formula & symmetry & case & method & remark & result & experimental value \\
\hline
RbCoP3O9 & P-6c2 & - & PBE+U & - & largest spin moment on one atom 2.790 μB & - \\
NiPbO3 & R3c & - & DFT-r2SCAN & - & largest spin moment on one atom 1.610 μB & - \\
cesium manganese iodide & P63/mmc & (0001) in-plane biaxial strain of +3% & DFT-r2SCAN & - & largest spin moment on one atom 4.466 μB; energy relative to the unstrained cell 5.910 meV/atom; mean in-plane stress, positive in tension 0.712 GPa & unstrained CsMnI3 (P63/mmc): ordered moment = 3.7 μB (powder, for Mn, neutron diffraction) \\
Hf2NbTiO8 & P-42m & - & DFT (LDA) & - & largest spin moment on one atom 0.000 μB & - \\
CrFe3O6 & R3 & (0001) in-plane biaxial strain of +2% & DFT-r2SCAN & - & largest spin moment on one atom 3.968 μB & - \\
YNi2CAs & Cmcm & - & DFT-PBE & - & largest spin moment on one atom 0.000 μB & - \\
Li5Sn2Mn5O12 & C2 & - & PBE+U & - & largest spin moment on one atom 4.600 μB & - \\
PbCr2O4 & Ama2 & - & DFT-r2SCAN & - & largest spin moment on one atom 2.910 μB & - \\
Bi2RuAlO6 & C2/m & - & SCAN & doubtful & largest spin moment on one atom 0.000 μB & - \\
Rb2Ag4Co2O5 & P21/c & - & PBE+U & - & largest spin moment on one atom 2.550 μB & - \\
KCrAs2O7 & C2 & - & DFT-r2SCAN & - & largest spin moment on one atom 2.852 μB & - \\
Ti3VO8 & C2/m & under biaxial strain of +1.5% in the (100) plane, other dimensions fixed & PW91+U & - & largest spin moment on one atom 0.983 μB & - \\
RbMnTiF7 & Cmcm & - & PBE+U & - & largest spin moment on one atom 4.680 μB & - \\
Ca2Tl3VO6 & Fddd & - & DFT-r2SCAN & - & largest spin moment on one atom 0.000 μB & - \\
Ba2TiRuO6 & P4/mmm & (100) in-plane biaxial strain of +0.5% & DFT-PBE & doubtful & largest spin moment on one atom 0.474 μB & - \\
Rb3Fe2F9 & P63/mmc & - & DFT-r2SCAN & - & largest spin moment on one atom 4.240 μB & - \\
Co2RuO4 & Imma & - & HSEsol & - & largest spin moment on one atom 2.462 μB & - \\
LiFeBO3 & Cc & - & PBE+U & - & largest spin moment on one atom 3.740 μB & - \\
La2FeScO6 & P4/mmm & - & AM05 & doubtful & largest spin moment on one atom 2.216 μB & - \\
GdYN2 & P-6m2 & - & DFT-PBE & - & largest spin moment on one atom 6.994 μB & - \\
CuAlCr4S8 & F-43m & (111) in-plane biaxial strain of +0.5% & DFT-PBE & - & largest spin moment on one atom 2.904 μB; energy relative to the unstrained cell 0.378 meV/atom; mean in-plane stress, positive in tension 0.845 GPa & unstrained CuAlCr4S8 (F-43m): ordered moment = 2.2 μB (for Cr, 2 K, powder neutron diffraction) \\
Ni2Ag3Sn2 & Pnma & - & DFT-PBE & - & largest spin moment on one atom 0.000 μB & - \\
NiGaBO4 & Pnma & - & DFT-r2SCAN & - & largest spin moment on one atom 1.690 μB & - \\
AgCoHfF7 & Cmcm & - & DFT-r2SCAN & - & largest spin moment on one atom 2.770 μB & - \\